Computed values

* antifluorite Li2Te: r2SCAN+rVV10 average volume per atom 23 Å³/atom; vs measured: volume 22.93 Å³/atom (diffraction)
* YNaSiO4 (space group No. 62): r²SCAN average volume per atom 13 Å³/atom; vs measured: YNaSiO4 (Pna21): volume 13.04 Å³/atom (diffraction)
* ZnGa (space group Pnma): r²SCAN average volume per atom 17 Å³/atom
* SrZn2 (space group P6/mmm): r²SCAN average volume per atom 25 Å³/atom; vs measured: SrZn2 (Imma): volume 24.28 Å³/atom (diffraction)
* Cs2AgSbCl6 double perovskite (space group Fm-3m): r2SCAN+rVV10 average volume per atom 30 Å³/atom; vs measured: volume 30.32 Å³/atom (213 K, diffraction)
* NaRbSiO3 (space group No. 4): r2SCAN+rVV10 average volume per atom 14 Å³/atom
* TaSiSb (space group No. 129): rev-vdW-DF2 average volume per atom 18 Å³/atom
* Ca4Ge3Si2O14 (space group P321): r²SCAN average volume per atom 13 Å³/atom
* ThAg2Bi2 (space group P-3m1): r²SCAN average volume per atom 29 Å³/atom
* LiSi2BO6 (space group No. 4): r²SCAN average volume per atom 11 Å³/atom
* PtPd2Li3 (space group No. 187): rev-vdW-DF2 average volume per atom 14 Å³/atom
* LiSb2As (space group No. 123): r2SCAN+rVV10 average volume per atom 23 Å³/atom
* AlB2-type NbB2: r²SCAN average volume per atom 9 Å³/atom
* KBr2ClO2 (space group No. 5): r²SCAN average volume per atom 29 Å³/atom
* Rb2TlAsI6 (space group R-3): r2SCAN+rVV10 average volume per atom 43 Å³/atom
* MoHg2O2F4 (space group No. 5): r2SCAN+rVV10 average volume per atom 16 Å³/atom
* V2Tl4O7 (space group No. 166): r2SCAN+rVV10 average volume per atom 22 Å³/atom; vs measured: V2Tl4O7 (P-3m1): volume 18.17 Å³/atom (293 K, diffraction)
* ZnHgPd2 (space group No. 123): GGA-PBEsol average volume per atom 15 Å³/atom
* ZnCuSr3Sb3 (space group No. 146): GGA-PBE average volume per atom 31 Å³/atom
* Sn4Er4CaTe11 (space group No. 12): r²SCAN average volume per atom 34 Å³/atom
* Al4Zr3C6 (space group No. 166): r²SCAN average volume per atom 12 Å³/atom; vs measured: Al4Zr3C6 (R3m): volume 11.97 Å³/atom (diffraction)
* Bi8Ni8SI (space group No. 75): r2SCAN+rVV10 average volume per atom 22 Å³/atom; vs measured: volume 22.27 Å³/atom (293 K, diffraction)
* LuMgNiAl3 (space group Cmcm): r²SCAN average volume per atom 17 Å³/atom
* CsBiMo2O8 (space group Pccm): r²SCAN average volume per atom 17 Å³/atom